Mg3Rh2Cu [Cmmm] by r²SCAN+rVV10 -> bulk modulus 114 GPa
Fe3B2 [Cmmm] by r2SCAN -> bulk modulus 214 GPa
K2Nb3Se6 [Amm2] by r2SCAN -> bulk modulus 51 GPa
Al32PN31 [P-43m] by r2SCAN -> bulk modulus 203 GPa
Ta3Al3C [Fd-3m] by r2SCAN -> bulk modulus 204 GPa
epsilon-indium sulfide by r²SCAN+rVV10 -> bulk modulus 86 GPa [experiment: In2S3 (I41/amd): bulk modulus 63 GPa (powder, high-pressure X-ray diffraction)]
Zn16TcSi15O48 [P1] by r2SCAN -> bulk modulus 82 GPa
cobalt distannide (CoSn2) [I4/mcm] by r²SCAN+rVV10 -> bulk modulus 112 GPa
SnBi2Se [R-3m] by r²SCAN+rVV10 -> bulk modulus 61 GPa
K2FeF5 [Pnma] by r²SCAN+U -> bulk modulus 39 GPa
LaSc7Cr8Te8O48 [P-1] by r²SCAN+U -> bulk modulus 171 GPa
Sc5Ge2 [C2/c] by r2SCAN -> bulk modulus 75 GPa
Mn9Co8CuAl18 [C2/m] by r2SCAN -> bulk modulus 105 GPa
BeNi7Al16O32 [Cm] by r²SCAN+U -> bulk modulus 210 GPa
Fe11Si5 [Pm-3m] by r2SCAN -> bulk modulus 230 GPa
HfNb3C4 [R-3m] by r2SCAN -> bulk modulus 295 GPa